Simulation summary

Q: What does DFT-PBEsol give for Ta2TiC3 (I4/mmm, #139)?
A: The cell length a is 3.115 angstrom and the c-axis length is 13.18 angstrom.

Q: What does r²SCAN+D3(BJ) give for a nanosheet of paraguanajuatite (Bi2Se3) (1 monolayer)?
A: The computed direct band gap is 1.573 eV.
Experimentally, Bi2Se3 (tetradymite-type layered, R-3m) has an optical gap of 0.82 eV (few layers, film, 2 layers, optical absorption).

Task: estimate the DFT (LDA) result for LaPdGa3 (I-4m2, #119).
Answer: mean density of states in a window of roughly ±0.2 eV centred on EF 0.415 states/eV per atom

Q: What does rSCAN give for the (010) surface of Al4P3As (Cm) (9.8 Å film) (remark: doubtful: it includes the strain energy of another functional's geometry)?
A: The E_surf is 0.98 J/m2.

Task: estimate the PBE+D3(BJ) result for a sheet of 3R-WS2 (R3m) (3 layers).
Answer: mean nearest-neighbour distance 2.409 angstrom, thickness d from the bottommost to the topmost atom 15.28 angstrom and mean spacing of neighbouring layers 6.063 angstrom

Task: estimate the RPBE result for the (110) surface of CsCl-type PdAl (thickness t = 4.4 Å).
Answer: mean density of states in a window of roughly ±0.2 eV centred on EF 0.496 states/eV per atom

Task: estimate the PET-MAD-S 1.6 (machine-learned potential) result for In5PAs3Sb (R3m, #160).
Answer: modulus of rigidity (Hill average) 24.22 GPa, Hill Young's modulus EH 63.25 GPa, second-order elastic constant C11 90.77 GPa, second-order elastic constant C12 37.77 GPa, second-order elastic constant C13 32.57 GPa and second-order elastic constant C33 100.8 GPa

Q: What does DFT-r2SCAN give for a neutral niobium antisite on the lead site (Nb_{Pb}) in Pb2AlNbO6 (Pm, #6) (supercell of 30 atoms) (remark: doubtful: the moment doesn't fit the electron count, so bands are partly filled on this k-mesh)?
A: The total magnetic moment per cell is 2.166 Bohr magnetons and the largest atomic spin magnetic moment is 1.422 Bohr magnetons.

Q: What does SevenNet-l3i5 (machine-learned potential) give for TaWTi6C8 (P2/m, #10)?
A: The formation energy is -0.79 eV/atom.

Q: What does DFT-PBE give for the (110) surface of rock-salt TiN (Fm-3m, #225) (thickness t = 6.0 Å)?
A: The mean nearest-neighbour distance is 2.011 angstrom, the z_max − z_min of the slab's atomic positions is 4.438 angstrom and the shortest interatomic distance is 1.979 angstrom.

Q: What does GFN1-xTB (tight binding) give for Si2GeC (P-4m2, #115)?
A: The mean density of states in a window of roughly ±0.4 eV centred on EF is 0.111 states/eV per atom and the alloy formation enthalpy from the P-4m2 parent compounds Ge3C and Si3C is -238.8 meV per atom.

Task: estimate the DFT-r2SCAN result for aluminum at the tin position (Al_{Sn}) (site 2 of 2) in SnSi4 (Cm, #8) (on 1 of 6 sublattice sites) (remark: doubtful: it includes the strain energy of another functional's geometry).
Answer: ΔE_sub -0.05 eV

Q: What does PBE+D3(BJ) give for a nanosheet of ZrSe3 (P21/m, #11) (2 layers thick) (remark: doubtful)?
A: The mean density of states in a window of roughly ±0.2 eV centred on EF is 0.101 states/eV per atom.

Task: estimate the PET-OMat-S (machine-learned potential) result for Ag4CuAl5 (P-6m2, #187).
Answer: formation energy -0.07 eV/atom

Task: estimate the DFT-PBE result for a slab model of the (11-20) surface of LaGa2 (approximately 8 Å thick, with Cu on the outermost Ga sites) (remark: doubtful).
Answer: mean density of states in a window of roughly ±0.2 eV centred on EF 0.755 states/eV per atom

Q: What does WC give for the (010) surface of IrCuGe2 (Pnnm, #58) (thickness t = 13.1 Å)?
A: The mean density of states in a window of roughly ±0.2 eV centred on EF is 0.485 states/eV per atom.

Task: estimate the DFT (LDA) result for the (11-20) surface of Si2GeSn (R3m, #160) (4.1 Å layer with hydrogen surface passivation).
Answer: computed electronic band gap 2.00 eV

Task: estimate the MACE-MPA-0+D3(BJ) (machine-learned potential) result for a neutral vacant sulfur site (Va_{S}) (site 2 of 6) in WMoS3Se (P3m1, #156) (36-atom host supercell, chemical potentials taken from the elemental phases).
Answer: E_form 3.60 eV

Task: estimate the r²SCAN+D3(BJ) result for Sb substituting for S in NbWS2Se2 (P-6m2) (25% Sb).
Answer: mean density of states in a window of roughly ±0.4 eV centred on EF 0.361 states/eV per atom

Task: estimate the LAK result for Ga2AlN3 (R3).
Answer: computed maximum bandgap in the neighbourhood of the Fermi energy 3.280 eV and computed electronic gap between occupied and empty levels 3.280 eV
In experiments on Ga2AlN3 (alloy, P63mc), the band gap is 4.09 eV (film, photoluminescence peak).

Task: estimate the DFT-PBE result for Br substituting for Se (next to 1 Hf and 2 Nb) in a sheet of HfNbSe4 (4.17% Br) (remark: doubtful: the cells may differ in a second way, such as a distortion that only some of them made, so their differences needn't come from the stated change).
Answer: mean density of states in a window of roughly ±0.4 eV centred on EF 0.327 states/eV per atom

Q: What does DFT-PBE give for the (010) surface of FeB-type YNi (Pnma) (4.1 Å film)?
A: The E_surf is 1.50 J/m2.

Q: What does PET-OMat-S (machine-learned potential) give for the (010) surface of CaSb2 (P21/m) (8.6 Å film)?
A: The E_surf is 0.42 J/m2.

Q: What does SevenNet-0 (machine-learned potential) give for SnSi7C6Ge2 (Pm, #6)?
A: The modulus of rigidity (Hill average) is 66.85 GPa, the Hill Young's modulus EH is 175.3 GPa, the VRH Poisson's ratio is 0.311 and the empirically estimated Vickers hardness is 10.09 GPa.